Computed values

In the lab, unstrained Fe0.5Pd0.5 (alloy, Fm-3m) shows a saturation moment per atom of 1.586 μB. Within PBE, PdFe [#166] (cell parameters taken from NiFe) is found to have a net moment of 1.52 μB per atom.
Within PBE, ThCr2Si2-type BaCo2As2 [I4/mmm] is found to have a net moment of 0.21 μB per atom.
Within PBE, NbFe2As12 [#15] is found to have a net moment of 0.00 μB per atom.
Within PBE, CuMnRh2F12 [P-1] (remark: not the ground state; doubtful) is found to have a net moment of 0.26 μB per atom.
MnFePd3Pt3 [#38] was studied in PBEsol, where its net moment equals 1.09 μB per atom.
Eu3Pd4As4 [#47] was studied in PBE+U, where its net moment equals 1.91 μB per atom.
Within RPBE+U, HgBa2CoO4 [#123] is found to have a net moment of 0.35 μB per atom.
Within PBEsol, MnSe2O6 [P21/c] (+3% uniaxial strain along [001], other dimensions held) is found to have a net moment of 0.33 μB per atom.
Within PW91, TiNi (nitinol) [#221] (cell parameters taken from TiPt) is found to have a net moment of 0.00 μB per atom.
Within PBEsol, CuZnO2 [#115] is found to have a net moment of 0.19 μB per atom.
Ni5Au8Cu2 [#71] was studied in PBE, where its net moment equals 0.03 μB per atom.
CrZrCN [R3m] (-1% biaxial strain in the (0001) plane) was studied in PBE (remark: not the ground state), where its net moment equals 0.54 μB per atom.
YV2CoH6 [Amm2] was studied in PBEsol+U, where its net moment equals 0.09 μB per atom.
Within PBE, CrNb3N4 [#166] (remark: doubtful) is found to have a net moment of 0.29 μB per atom.
Within PBE, Li2CoSn2 [I41/amd] is found to have a net moment of 0.00 μB per atom.
CoNi2Cu2 [#160] (at p = 5 GPa) was studied in PBEsol, where its net moment equals 0.43 μB per atom.
Within LDA, TiCrN2 [#123] (+1.2% (110) biaxial strain) is found to have a net moment of 0.56 μB per atom.
Within HSE06, spinel iron indium sulfide (uniaxially strained by +1.2% along [001]) is found to have a net moment of 0.57 μB per atom.
Measurements on BiFeO3 (perovskite) find a saturation moment per atom of 0.01 μB (in a saturating field, 5 K, weak ferromagnetism of canted antiferromagnet, epitaxial film, SQUID magnetometry). Within HSE06, BiFeO3 (bismuth ferrite) [#12] (remark: not the ground state) is found to have a net moment of 0.87 μB per atom.
Within r2SCAN, MnSeO3F [#14] is found to have a net moment of 0.67 μB per atom.
Within r2SCAN, Mn4Co3O8 [C2/m] is found to have a net moment of 0.33 μB per atom.
Within PBE+U, Tl2Ti7Cr2O19 [#12] is found to have a net moment of 0.19 μB per atom.
Within PBE, a two-dimensional structure of VSe2 (vanadium diselenide) (biaxial in-plane strain ε = -1%) is found to have a net moment of 0.33 μB per atom.
Within PBEsol, HfV3O8 [#12] is found to have a net moment of 0.25 μB per atom.